Calculated properties

Formula & Space group & experimental value & Method & Result \\
\hline
NaLiOsBr$_6$ & P$\bar{3}$1c, No. 163 & - & r2SCAN+rVV10 shifted to the HSE06 gap & n(0) 2.26; high-frequency dielectric constant 5.13; real part of the complex refractive index at 589 nm 2.04; Δn(λ → ∞) 0.111; birefringence (λ = 589 nm) 0.653; optical absorption edge at 1 μm⁻¹ (direct transitions only) 1.40 eV \\
Pd$_4$CuGa & Cmmm, No. 65 & - & r²SCAN & mean imaginary part of the interband dielectric function from 800 to 2500 nm 32 \\
Ag$_2$Co$_3$(P$_2$O$_7$)$_2$ & P$\bar{1}$, No. 2 & - & r2SCAN+U & stiffness matrix element C$_{11}$ 157 GPa; stiffness matrix element C$_{12}$ 81.4 GPa; stiffness matrix element C$_{13}$ 76.3 GPa; stiffness matrix element C$_{22}$ 188 GPa; stiffness matrix element C$_{23}$ 79.3 GPa; stiffness matrix element C$_{33}$ 132 GPa \\
SrLa$_2$Rh & P6$_3$/mmc, No. 194 & - & r²SCAN & imaginary part of the dielectric constant due to interband transitions at 0.5 eV 52; imaginary part of the dielectric constant due to interband transitions at 0.75 eV 38; imaginary part of the dielectric constant due to interband transitions at 1 eV 26; imaginary part of the dielectric constant due to interband transitions at 1.25 eV 23; imaginary part of the dielectric constant due to interband transitions at 1.5 eV 19; imaginary part of the dielectric constant due to interband transitions at 2 eV 11 \\
MoFe$_4$ & I4/mmm, No. 139 & - & r²SCAN & ΔE$_f$ 0.08 eV per atom \\
Sc3Cu2Cd & P4/mmm & - & r²SCAN & R at λ = 450 nm 38 %; R at λ = 550 nm 40 %; R at λ = 633 nm 46 %; R at λ = 650 nm 47 % \\
Er$_2$O$_2$S & P$\bar{3}$m1, No. 164 & - & r²SCAN & stiffness matrix element C$_{11}$ 232 GPa; stiffness matrix element C$_{12}$ 100 GPa; stiffness matrix element C$_{13}$ 84.4 GPa; stiffness matrix element C$_{33}$ 228 GPa; stiffness matrix element C$_{44}$ 89.0 GPa; stiffness matrix element C$_{14}$ 6.4 GPa \\
AgTeSe4 & P2/c & - & r2SCAN+rVV10 & smallest selenium–selenium separation d$_{min}$ 2.33 Å; shortest Ag–Se bond length 2.64 Å; shortest Te–Se bond length 2.78 Å \\
CsCmTe2 & R-3m & - & HSE06 & computed E$_{gap}$ 1.97 eV \\
SrMnS$_2$ & Cmcm, No. 63 & - & r²SCAN & ΔE$_f$ -1.76 eV per atom \\
Y$_2$Cu$_2$Au & C2/m, No. 12 & - & r²SCAN & imaginary part of the dielectric constant due to interband transitions at 3 eV 8.1; imaginary part of the dielectric constant due to interband transitions at 5 eV 4.1 \\
Ca$_2$CuGa$_7$ & P$\bar{4}$m2, No. 115 & - & r²SCAN & imaginary part of the dielectric constant due to interband transitions at 0.5 eV 20; imaginary part of the dielectric constant due to interband transitions at 0.75 eV 35; imaginary part of the dielectric constant due to interband transitions at 1 eV 23; imaginary part of the dielectric constant due to interband transitions at 1.25 eV 25; imaginary part of the dielectric constant due to interband transitions at 1.5 eV 25; imaginary part of the dielectric constant due to interband transitions at 2 eV 27 \\
PaS2Br2 & C2/m & - & r2SCAN+rVV10 & in-plane conduction-band effective mass 2.2 mₑ; electron effective mass m$_n$* (density of states) 1.8 mₑ; N$_c$ at room temperature 6.1e+19 per cm³; energy distance to the next-lowest conduction band with the same spin orientation 0.20 eV; energy of the opposite-spin conduction band minimum above the CBM 0.52 eV; m$_h$* 5.1 mₑ \\
LiAuCl4 & C2/c & - & r2SCAN+rVV10 shifted to the HSE06 gap & refractive index along the b axis at 589 nm 1.96; n(589 nm) for E ⊥ bc 2.25; refractive index n in the crystallographic c direction at λ = 589 nm 2.37 \\
C11H12O4 & P-1 & - & r2SCAN+rVV10 & occupation n_2p per C atom 2.7; occupied C 2p band center relative to the valence band maximum -5.33 eV; occupation n_1s per H atom 0.7; occupied H 1s band center relative to the valence band maximum -5.35 eV; occupation n_2p per O atom 4.4; occupied O 2p band center relative to the valence band maximum -4.31 eV \\
C2H7N4O5PZn & P21/c & - & r2SCAN+rVV10 & valence-band hole effective mass at an angle of 8° to the reciprocal axis c* 22 mₑ; m$_h$* along b 31 mₑ \\
Pb$_2$ZrTiO$_6$ & I4mm, No. 107 & - & r²SCAN & ab-plane effective electron mass 0.68 mₑ; electron effective mass along the c axis 36 mₑ \\
ZrTaCu$_2$Ge$_4$ & P4mm, No. 99 & - & r²SCAN & imaginary part of the dielectric constant due to interband transitions at 0.5 eV 19; imaginary part of the dielectric constant due to interband transitions at 0.75 eV 26; imaginary part of the dielectric constant due to interband transitions at 1 eV 32; imaginary part of the dielectric constant due to interband transitions at 1.25 eV 36; imaginary part of the dielectric constant due to interband transitions at 1.5 eV 36; imaginary part of the dielectric constant due to interband transitions at 2 eV 28 \\
Ca$_8$RhSn$_2$ & C2/m, No. 12 & - & r²SCAN & imaginary part of the dielectric constant due to interband transitions at 0.5 eV 21; imaginary part of the dielectric constant due to interband transitions at 0.75 eV 24; imaginary part of the dielectric constant due to interband transitions at 1 eV 21; imaginary part of the dielectric constant due to interband transitions at 1.25 eV 19; imaginary part of the dielectric constant due to interband transitions at 1.5 eV 17; imaginary part of the dielectric constant due to interband transitions at 2 eV 16 \\
Sr$_4$Ca$_3$Au$_2$ & C2/m, No. 12 & - & r²SCAN & atomic volume 39.9 Å^3/atom \\
Yb$_2$ZnOsO$_6$ & C2/m, No. 12 & - & r²SCAN & stiffness matrix element C$_{44}$ 37.9 GPa; stiffness matrix element C$_{55}$ 56.7 GPa; stiffness matrix element C$_{66}$ 31.5 GPa; stiffness matrix element C$_{15}$ -26.6 GPa; stiffness matrix element C$_{25}$ -17.5 GPa; stiffness matrix element C$_{35}$ -32.9 GPa \\
CrSe2 & P63/mmc & - & r2SCAN+rVV10 & EFG tensor eigenvalue V$_{zz}$ for Cr -4.28 ×10²¹ V/m²; chromium electric field gradient (EFG) asymmetry parameter 0.72; magnitude of C$_Q$(Cr) 15.5 MHz; highest ν$_{NQR}$(Cr) 8.40 MHz; EFG tensor eigenvalue V$_{zz}$ for Se -12.3 ×10²¹ V/m²; selenium electric field gradient (EFG) asymmetry parameter 0.15 \\
Ag$_5$BiSe$_4$ & Immm, No. 71 & - & r²SCAN & stiffness matrix element C$_{11}$ 78.1 GPa; stiffness matrix element C$_{12}$ 50.9 GPa; stiffness matrix element C$_{13}$ 39.1 GPa; stiffness matrix element C$_{22}$ 88.4 GPa; stiffness matrix element C$_{23}$ 42.4 GPa; stiffness matrix element C$_{33}$ 96.3 GPa \\
RbBiP2S6 & P21 & - & r2SCAN+rVV10 & occupation n_3p per S atom 4.6; occupied S 3p band center relative to the valence band maximum -2.02 eV \\
KScGeTe$_3$ & P2$_1$/m, No. 11 & - & r2SCAN+rVV10 & energy above the ground-state hull 12 meV per atom; E$_{coh}$ 3.79 eV per atom; calculated density 4.60 g/cm3; formation energy per atom including spin-orbit coupling -0.993 eV per atom \\
Sr3TiMoO7 & Imm2 & - & r2SCAN+U & shear elastic modulus 84.8 GPa; elastic modulus 215 GPa; Poisson ratio 0.26; calculated density 5.38 g/cm3; K 151 GPa; elastic anisotropy index Aᵁ 0.16 \\
cubic inverse perovskite Ba$_3$SnN & - & - & r2SCAN+rVV10 & imaginary part of the dielectric constant due to interband transitions at 3 eV 8.0; imaginary part of the dielectric constant due to interband transitions at 5 eV 5.7 \\
Fe$_2$NiAl & Immm, No. 71 & - & r²SCAN & imaginary part of the dielectric constant due to interband transitions at 3 eV 11; imaginary part of the dielectric constant due to interband transitions at 5 eV 7.3 \\
NiAs$_2$O$_6$ & P$\bar{3}$1m, No. 162 & ordered moment 2.11 μB (for Ni) & r2SCAN+U & maximum sphere-projected spin moment 1.75 μB \\
CaGa$_2$Sb$_2$O$_7$ & R32, No. 155 & - & r²SCAN & bandgap pressure coefficient α$_P$ -37.1 meV/GPa; computed volumetric deformation potential of the energy gap 2.22 eV; computed dE_g^dir/d ln V 1.40 eV; K 59.8 GPa \\
BaYPdTe$_3$ & Cmcm, No. 63 & - & r2SCAN+rVV10 & Drude plasma frequency 1.97 eV; square root of the mean-square Fermi velocity 2.94 ×10⁵ m/s; ρλ 38.7 ×10⁻¹⁶ Ω m²; lowest plasma frequency ω$_p$ 1.51 eV; largest intraband plasma frequency 2.52 eV; product of resistivity and electron mean free path along the most favourable axis 24.4 ×10⁻¹⁶ Ω m² \\
Ba$_3$VO$_5$ & P4/ncc, No. 130 & - & r2SCAN+U & net magnetic moment μ 0.00 Bohr magnetons per atom \\